## AgScSe2 in R-3m
r2SCAN results
cell volume per atom: 22 A^3/atom

## Ta6Ni8Be15 in Fm-3m
r2SCAN results
ρ: 9.35 g/cm³
E_compound − E_competing phases: -70 meV/atom
E_coh: 5.32 eV per atom
total density of states (TDOS) at E_F: 0.31 per eV per atom

## lithium hafnium nitride (Li₂HfN₂) in P-3m1, #164
r2SCAN results
ρ: 7.40 g/cm³
E_compound − E_competing phases: -111 meV/atom
E_coh: 5.20 eV per atom

## aluminum hydroxide in Cm, #8
r2SCAN+rVV10 results
formation energy from the elements: -1.9 eV per atom
experimental value: Al(OH)3 (phase not stated): formation enthalpy = -304.9 kcal/mol (291 K, precipitated)

## Co1 O6 Sb1 Sr2 in P4/m, #83
r2SCAN results
calculated band gap E_g: 1.0 eV

## F1 Li7 N2 in Cm, #8
HSE06 results
formation energy from the elements: -0.8 eV per atom

## iron orthosilicate spinel, double counting: following, kelvin: 600
PBEsol+DMFT at 600 K results
magnetic-ion character at the poorer band edge in DMFT, set to 0 if gapless or if a wide band determines the gap: 61 %

## B1 Cu1 S2 in I-42d, #122
r2SCAN+rVV10 results
calculated direct gap E_g^dir: 1.91 eV
experimental value: band gap = 3.61 eV (powder, UV-Vis diffuse reflectance)

## radium barium iodide (Ra₂BaI₆) in P-3m1, #164
a fit to the RPA's screening (on r2SCAN's bands) results
range-separation parameter of the model dielectric function: 1.15 Å⁻¹

## SrBr2 in P21/c
r2SCAN results
cell volume per atom: 34 A^3/atom
experimental value: SrBr2 (P4/n): volume = 32.22 Å³/atom (diffraction)

## dicalcium ferrite in Ima2, #46
r2SCAN results
formation energy from the elements: -2.4 eV per atom
experimental value: Ca2Fe2O5 (Pnma): formation enthalpy = -511.3 kcal/mol (298 K)

## Cl3 I4 P1 in Cm, #8
r2SCAN+D4 results
net spin moment: 0.0 Bohr magnetons per atom

## intermetallic La₁₃Mn₂Cu₂Ag₂ in Immm, #71
r2SCAN results
cell volume per atom: 32 A^3/atom

## cobalt iron fluoride (CoFeF₆) in P2₁/c, #14
HSE06 results
maximum local magnetic moment: 4.11 Bohr magnetons
magnetic polarization J: 0.00 T
E(lowest non-FM order) − E(FM): -143 meV per magnetic atom

## cesium calcium ruthenium arsenide (CsCaRu₄As₄) in P4/mmm, #123
r2SCAN+rVV10 results
ρ: 6.97 g/cm³
E_coh: 4.82 eV per atom
total density of states (TDOS) at E_F: 0.374 per eV per atom

## rubidium lutetium zinc selenide (RbLuZnSe₃) in Cmcm, #63
HSE06 results
calculated band gap E_g: 3.1 eV